Calculated properties

1. MnAlO3 in #148: r2SCAN meta-GGA (remark: not the ground state; without LO-TO splitting) highest phonon wavenumber at q = 0 (without LO–TO splitting) 674 cm-1
2. K2MnI5Br in #107, on the lattice of Rb2MnI5Br: GGA-PBEsol (remark: without LO-TO splitting) highest phonon wavenumber at q = 0 (without LO–TO splitting) 243 cm-1
3. BaSnV2O8 in #164: HISS+SOC (remark: without LO-TO splitting) highest phonon wavenumber at q = 0 (without LO–TO splitting) 1036 cm-1
4. BaAg2As2 in I4/mmm, on the lattice of BaAg2Si2: GGA-PBEsol (remark: without LO-TO splitting) highest phonon wavenumber at q = 0 (without LO–TO splitting) 244 cm-1
5. CuScSn in P63mc: GGA-PBEsol (remark: without LO-TO splitting) highest phonon wavenumber at q = 0 (without LO–TO splitting) 253 cm-1
6. IrCuAl4 in R-3m: MACE-MPA-0 (machine-learned potential) (remark: without LO-TO splitting) highest phonon wavenumber at q = 0 (without LO–TO splitting) 305 cm-1
7. SOCl2 in #11: HSE06+D3(BJ) (remark: without LO-TO splitting) highest phonon wavenumber at q = 0 (without LO–TO splitting) 1273 cm-1
8. Pt7Pd in Fm-3m: EAM (force field) (remark: without LO-TO splitting) highest phonon wavenumber at q = 0 (without LO–TO splitting) 189 cm-1
9. SnGeS4 in #82, +1.5% biaxial strain in the (100) plane: DFT-LDA (remark: without LO-TO splitting) highest phonon wavenumber at q = 0 (without LO–TO splitting) 384 cm-1
10. Ba2ScO3 in #71, +1.5% uniaxial strain along [001]: r2SCAN meta-GGA (remark: without LO-TO splitting) highest phonon wavenumber at q = 0 (without LO–TO splitting) 453 cm-1
11. YCu4Ga2 in I4/mmm: GGA-PBEsol (remark: without LO-TO splitting) highest phonon wavenumber at q = 0 (without LO–TO splitting) 294 cm-1
12. ZnMoO4 in #14: r2SCAN meta-GGA (remark: without LO-TO splitting) highest phonon wavenumber at q = 0 (without LO–TO splitting) 1008 cm-1; vs experimental value: ZnMoO4 (P2/c): highest zone-centre phonon = 878 cm⁻¹ (powder, FT-Raman)
13. Au5Sn in R32, -0.75% uniaxial strain along [0001]: GGA-PBEsol (remark: without LO-TO splitting) highest phonon wavenumber at q = 0 (without LO–TO splitting) 145 cm-1
14. wurtzite CdSe in P63mc: r2SCAN meta-GGA (remark: without LO-TO splitting) highest phonon wavenumber at q = 0 (without LO–TO splitting) 184 cm-1
15. Sr2CdI6 in #162, at 4.5 GPa: rVV10 (remark: without LO-TO splitting) highest phonon wavenumber at q = 0 (without LO–TO splitting) 170 cm-1
16. β-NaFeO2-type ZnGeN2, +1% uniaxial strain along [100]: r2SCAN meta-GGA (remark: without LO-TO splitting) highest phonon wavenumber at q = 0 (without LO–TO splitting) 782 cm-1; vs experimental value: unstrained ZnGeN2 (Pna21): highest zone-centre phonon = 785.9 cm⁻¹ (single crystal, polarized micro-Raman)